First-principles data

PBEsol gives LiWO3 [R-3c] a unit-cell parameter a of 5.166 Å, a c-axis lattice parameter of 13.51 Å, a calculated density of 7.617 g/cm3, an average nearest-neighbor distance ⟨d_NN⟩ of 1.965 Å and a mean interatomic distance between lithium and its 3 nearest neighbouring atoms of 2.047 Å.
As measured, Ca3AsCl3 (Pm-3m) has a = 5.76 Å. r2SCAN predicts that Ca3AsCl3 [Pm-3m, no. 221] has a unit-cell parameter a of 5.750 Å.
PBEsol gives Bi substituting for Si in In2Si2O7 [C2/m] (1 in 6) a unit-cell parameter a of 6.604 Å, a lattice constant b of 8.875 Å, a c-axis lattice parameter of 4.828 Å, an average nearest-neighbor distance at the 4-coordinate dopant site of 2.071 Å and a per-atom volume change ΔV/V_0 of 3.693 %.
In the lab, Co (Im-3m) shows a = 2.827 Å (bcc). In the lab, Co (hexagonal, P63/mmc) shows a density of 8.9 g/cm³ (298 K). PBE predicts that bcc Co has a unit-cell parameter a of 2.806 Å, a calculated density of 8.858 g/cm3, an average nearest-neighbor distance ⟨d_NN⟩ of 2.430 Å and a mean interatomic distance between cobalt and its 8 nearest neighbouring atoms of 2.430 Å.
PBEsol gives a Mn-for-Co substitution in CoNiSi4 [P4/mmm, no. 123] (on 1 of 4 sublattice sites) a unit-cell parameter a of 3.780 Å, a c-axis lattice parameter of 5.346 Å, an average nearest-neighbor distance at the 8-coordinate dopant site of 2.301 Å and a per-atom volume change ΔV/V_0 of 0.685 %.
r2SCAN gives SrInSn [P63/mmc, no. 194] a unit-cell parameter a of 4.817 Å, a c-axis lattice parameter of 18.88 Å, a calculated density of 5.622 g/cm3, an average nearest-neighbor distance ⟨d_NN⟩ of 3.076 Å and a mean interatomic distance between indium and its 7 nearest neighbouring atoms of 3.152 Å.
When LiNiO2 (layered, R-3m) is measured, the density is 4.7 g/cm³. PBE gives LiNiO2 [I41/amd, no. 141] a unit-cell parameter a of 4.008 Å, a c-axis lattice parameter of 8.336 Å, a calculated density of 4.843 g/cm3, an average nearest-neighbor distance ⟨d_NN⟩ of 1.922 Å and a closest atom–atom distance of 1.892 Å.
PBE predicts that InGa4As3Sb2 [Imm2, no. 44] has a unit-cell parameter a of 4.254 Å, a lattice constant b of 4.269 Å, a c-axis lattice parameter of 30.14 Å, a calculated density of 5.231 g/cm3, an average nearest-neighbor distance ⟨d_NN⟩ of 2.574 Å and a closest atom–atom distance of 2.535 Å.